Cs2MoOCl5 (I4mm) by LDA => largest spin moment on one atom 0.894 μB
Na2H2S (C2/c) by PET-MAD-S 1.6 (machine-learned potential) => lowest optical phonon at the zone centre (negative if imaginary) 90.27 cm⁻¹
Pb$_{4}$Cd$_{2}$Se$_{5}$Te (P$\bar{3}$m1, No. 164), (0001) biaxial strain, ε = +1.5% by r2SCAN+SOC => calculated smallest direct gap 0.278 eV
InGa$_{2}$BAs$_{4}$ (R3m, No. 160) by PBEsol => density of states within about 0.2 eV of the Fermi level 0.038 states/eV per atom
HfSiO$_{4}$ (I4$_{1}$/amd, No. 141), under uniaxial strain of -1% in the [110] direction by r2SCAN (remark: without LO-TO splitting) => highest zone-center phonon frequency 1029 cm-1; vs measured: unstrained HfSiO4 (I41/amd): highest zone-centre phonon = 1018 cm⁻¹ (Raman spectroscopy)
LaIr$_{3}$Zn$_{2}$ (P6/mmm, No. 191) by HSE06 => calculated band gap 0.00 eV
trigonal Se, +4.5% biaxial strain in (0001), no Poisson relaxation by r2SCAN+D3(BJ) => energy relative to the unstrained cell 7.331 meV/atom, mean in-plane stress, positive in tension 0.910 GPa
Sr$_{6}$Bi$_{3}$IBr$_{2}$ (C2/m, No. 12) by AM05 => calculated band gap 0.74 eV
TaNi$_{5}$ (Cmmm, No. 65), (001) biaxial strain, ε = -0.75% by PET-OMat-S (machine-learned potential) (remark: without LO-TO splitting) => highest zone-center phonon frequency 271 cm-1
η-Hf$_{3}$N$_{2}$, under 4.5 GPa by PBEsol => density of states within about 0.2 eV of the Fermi level 0.344 states/eV per atom
LiCo$_{2}$Si (Fm$\bar{3}$m, No. 225) by WC => density of states within about 0.2 eV of the Fermi level 0.553 states/eV per atom, mean Fermi velocity 3.998 10⁵ m/s
HfSi (P6$_{3}$/mmc, No. 194) by r2SCAN+SOC => formation energy -0.21 eV/atom; vs measured: HfSi (Pnma): formation enthalpy = -34 kcal/mol, or -0.737 eV/atom (298 K, listed as formation energy)